At the r2SCAN+rVV10 level, Y-doped layered hexagonal GaN (16.7% of cation sites, layers held flat) (film constrained in plane to the (0001) net of the wurtzite phase, equibiaxial strain +2%, alloy modeled by one Ga40Y8N48 SQS) (remark: not checked against measurements) shows a cell length a of 3.350 Å and a c-axis lattice constant of 4.911 Å.

At the r2SCAN meta-GGA level, Pt5AgSi (P4/mmm) shows a cell length a of 3.927 Å and a c lattice constant of 7.098 Å.

According to r2SCAN meta-GGA, Lu-doped layered hexagonal AlN (16.7% of cation sites, layers held flat) (film constrained in plane to the (0001) net of the wurtzite phase, equibiaxial strain -2%, alloy modeled by one Al40Lu8N48 SQS) (remark: not checked against measurements) has a cell length a of 3.147 Å and a c-axis lattice constant of 4.756 Å.

According to r2SCAN meta-GGA, NiAs-type NiBi (P63/mmc) has a cell length a of 4.1171 Å and a c lattice constant of 5.2414 Å. As measured, NiBi (P63/mmc) has a = 4.078, c = 5.371 Å (NiAs type).

According to r2SCAN meta-GGA, nonpolar layered hexagonal AlN in which the layers are held flat, calcium substitutes for 18.8% of the cations and 6.25% of the nitrogen sites are left empty to compensate (σ = 0, single SQS configuration, Al39Ca9N45) (remark: not checked against measurements) has a cell length a of 3.386 Å and a c-axis lattice constant of 4.389 Å.

At the r2SCAN meta-GGA level, lanthanum-doped ZrO2 in the polar Pca2_1 phase, La on 6.25% of cation sites with compensating V_O on 1.56% of O sites ((001) epitaxial film, 0% biaxial strain, alloy modeled by one Zr30La2O63 SQS) (remark: not checked against measurements) shows a cell length a of 5.317 Å, a b-axis length of 5.099 Å and a c-axis lattice constant of 5.144 Å.

According to DFT (PBEsol), In-substituted GaN in the rocksalt structure (In cation-site fraction 16.7%) (σ = 0, single SQS configuration, Ga40In8N48) (remark: not checked against measurements) has a cell length a of 4.328 Å.

According to DFT-LDA, Sc-doped layered hexagonal AlN (41.7% of cation sites, layers held flat) (film constrained in plane to the (0001) net of the wurtzite phase, equibiaxial strain +1%, alloy modeled by one Al28Sc20N48 SQS) (remark: not checked against measurements) has a cell length a of 3.335 Å and a c-axis lattice constant of 4.358 Å.

At the DFT-LDA level, a TiO2/HfO2 superlattice (rutile phase, (110) stacking) (1 cation planes alternating with 1, at zero stress, Pm space group, undistorted rutile axes ordered a ≤ b) (remark: not checked against measurements) shows an a-axis length of 4.699 Å, a cell length b of 4.699 Å, a c lattice parameter of 3.081 Å, a volume per formula unit of 34.01 Å^3 and a maximum angular distortion of the unit cell from 90° of 1.3 °.

At the DFT-LDA level, perovskite-type CaTiO3 incorporating 1 Al on the Ti sublattice and 1 H in the interstices per 8 formula units (minimum-energy configuration among those sampled, fully optimized, P1 symmetry, a ≤ b ≤ c in pseudocubic notation) (remark: not checked against measurements) shows an a-axis length of 3.757 Å, a cell length b of 3.767 Å, a c lattice parameter of 3.769 Å, a volume per formula unit of 53.32 Å^3, a mean octahedron–anion–octahedron bond angle of 153.0 ° and a maximum angular distortion of the unit cell from 90° of 1.4 °.

At the DFT (PBEsol) level, SrTiO3 perovskite (2 Gd_Sr + 1 Sr vacancy per 8 f.u.) (lowest arrangement found, stress-free, space group Pmm2, pseudocubic axes a ≤ b ≤ c) (remark: not checked against measurements) shows an a-axis length of 3.835 Å, a cell length b of 3.836 Å, a c lattice parameter of 3.973 Å, a volume per formula unit of 58.44 Å^3 and a mean octahedron–anion–octahedron bond angle of 161.2 °.

At the HSE06 hybrid DFT level, strontium-doped Hf0.5Zr0.5O2 in the polar Pca2_1 phase, Sr on 6.25% of cation sites with compensating V_O on 3.12% of O sites (σ = 0, single SQS configuration, Hf15Zr15Sr2O62) (remark: not checked against measurements) shows a cell length a of 5.281 Å, a b-axis length of 5.055 Å and a c-axis lattice constant of 5.123 Å.

At the DFT (PBEsol) level, TiB (Pnma) shows a cell length a of 6.0582 Å, a b-axis length of 3.0332 Å and a c lattice constant of 4.527 Å. In the lab, TiB (Pnma) shows a = 6.12, b = 3.06, c = 4.56 Å (diffraction, on the paper's own axes).

At the DFT (PBEsol) level, wurtzite GaN with In on 8.33% of the cation sites ((0001) film at -1% biaxial strain, one quasi-random Ga44In4N48 cell) (remark: not checked against measurements) shows a cell length a of 3.180 Å and a c-axis lattice constant of 5.256 Å.

At the DFT-LDA level, gadolinium-doped HfO2 in the polar Pca2_1 phase, Gd on 6.25% of cation sites with compensating V_O on 1.56% of O sites ((111) epitaxial film, 0% biaxial strain, alloy modeled by one Hf30Gd2O63 SQS) (remark: not checked against measurements) shows a cell length a of 5.194 Å, a b-axis length of 4.998 Å and a c-axis lattice constant of 5.035 Å.

At the r2SCAN+rVV10 level, polar orthorhombic (Pca21) Hf0.5Zr0.5O2 ((111) film at -2% biaxial strain, one quasi-random Hf16Zr16O64 cell) (remark: not checked against measurements) shows a cell length a of 5.201 Å, a b-axis length of 5.006 Å and a c-axis lattice constant of 5.031 Å.